antiperovskite Sc3InN: theory against experiment

### Volume
| source | value | notes |
|---|---|---|
| lab | 17.60 Å³/atom | diffraction |
| r2SCAN+SOC | 17.67 Å³/atom | calculated |
| rev-vdW-DF2 | 17.52 Å³/atom | calculated |
| AM05+U | 17.3 Å³/atom | calculated |
| revTPSS | 17.5 Å³/atom | calculated |
| OFR2 | 17.43 Å³/atom | calculated |
| PET-OMAD-S (machine-learned potential) | 17.21 Å³/atom | calculated |
| GGA-PBE | 17.86 Å³/atom | calculated |
| PET-OMat-S (machine-learned potential) | 17.89 Å³/atom | calculated |
| optPBE-vdW | 17.92 Å³/atom | calculated |
| r²SCAN | 17.68 Å³/atom | calculated |
| DFT-LDA | 16.67 Å³/atom | calculated |
| HSE | 17.61 Å³/atom | calculated |
| GGA-PBEsol | 17.22 Å³/atom | calculated |
| TPSS | 17.68 Å³/atom | calculated |

### Lattice constant a
| source | value | notes |
|---|---|---|
| lab | 4.45 Å | powder |
| lab | 4.448 Å | cubic |
| DFT-LDA | 4.368 Å | calculated |
| GGA-PBEsol | 4.416 Å | calculated |
| GGA-PBE | 4.471 Å | calculated |
| r²SCAN | 4.463 Å | calculated |